Computed values

DFT (LDA) gives cubic KScTi2O6 (Fm-3m) a calculated VBM–CBM gap of 1.2 eV.
DFT (r2SCAN) predicts that rocksalt NaCl (pressurized to 2 GPa) has a calculated VBM–CBM gap of 6.3 eV. Measurements on NaCl (Fm-3m) at ambient pressure find a band gap of 9.0 eV (approximate value).
GW (G0W0@PBE) gives orthorhombic Ta2O5 (Cmmm) (+1% biaxial strain parallel to (100)) a calculated VBM–CBM gap of 3.4 eV. As measured, unstrained Ta2O5 (phase not stated) has a band gap of 3.85 eV (crystalline).
DFT-PBE predicts that orthorhombic CdHg2Se3 (Imm2) has a calculated VBM–CBM gap of 0.0 eV.
PW91 gives W4Mo3 (C2/m) a calculated VBM–CBM gap of 0.0 eV.
r²SCAN+rVV10 gives ZrMo2 Laves phase ([110] axis strained uniaxially by +1.6%) a calculated VBM–CBM gap of 0.0 eV. When unstrained ZrMo2 (Laves, Fd-3m) is measured, the band gap is 0 eV (a metal, no gap).
DFT (LDA) predicts that HfGeSi2Se8 (P3m1) has a calculated VBM–CBM gap of 0.0 eV.
AM05 gives AgCu2Br3 (Cmcm) (remark: doubtful: it relaxed to a cell whose proportions differ from the given one's by over 8%) a calculated VBM–CBM gap of 1.3 eV.
DFT (r2SCAN) predicts that hexagonal CsInCl3 (P63/mmc) has a calculated VBM–CBM gap of 0.0 eV. In the lab, CsInCl3 (charge-ordered distorted double perovskite, I4/m) shows an optical gap of 2.9 eV (300 K, optical absorbance in diamond anvil cell).
GLLB-SC predicts that cubic ZnSO4 (F-43m) has a calculated VBM–CBM gap of 8.0 eV.
SCAN gives tetragonal SrBr2 (P42/mnm) (keeping the CaBr2 lattice) a calculated VBM–CBM gap of 5.4 eV.
DFT (LDA) gives LaPd2Ge2 (I4/mmm) (-3% uniaxial strain along [001]) a calculated VBM–CBM gap of 0.0 eV. When unstrained LaPd2Ge2 (I4/mmm) is measured, the band gap is 0 eV (a metal, no gap).
DFT-PBE gives tetragonal KSn2Br5 (I4/mcm) a calculated VBM–CBM gap of 2.4 eV.
DFT-PBE predicts that monoclinic HfTa3Si2Ge2 (Pm) (pressurized to 3 GPa) has a calculated VBM–CBM gap of 0.0 eV.
RPBE gives orthorhombic CdIn (Cmmm) a calculated VBM–CBM gap of 0.0 eV.
HSE06@PBE gives orthorhombic ordered Sn0.1Si0.4Ge0.5 (Imm2) (remark: doubtful: the step to a band edge, which was taken from another method's bands, may not hold here) a calculated VBM–CBM gap of 0.8 eV.
PBE+D3(BJ) predicts that 2H-PbI2 (-1.5% biaxial strain parallel to (0001)) has a calculated VBM–CBM gap of 2.2 eV. As measured, unstrained PbI2 (hexagonal, P-3m1) has a band gap of 2.57 eV.
DFT-PBEsol gives TiSiO4 (Imm2) a calculated VBM–CBM gap of 4.0 eV.
DFT (r2SCAN) predicts that TaGe (F-43m) has a calculated VBM–CBM gap of 0.0 eV.
DFT-PBEsol predicts that rhombohedral Mg2Cd4BeSe7 (R3m) has a calculated VBM–CBM gap of 1.0 eV.
PW91 gives β-quartz SiO2 a calculated VBM–CBM gap of 5.8 eV. In the lab, SiO2 (quartz, P3121) shows a band gap of 9.0 eV (approximate).
PW91 gives tetragonal TiZn2 (I4/mmm) a calculated VBM–CBM gap of 0.0 eV.
DFT (r2SCAN) predicts that rhombohedral LiAgTa2O6 (R3) has a calculated VBM–CBM gap of 2.5 eV.
PBE+SOC gives hexagonal NbW2CN2 (P-6m2) (-0.8% biaxial strain parallel to (0001)) a calculated VBM–CBM gap of 0.0 eV.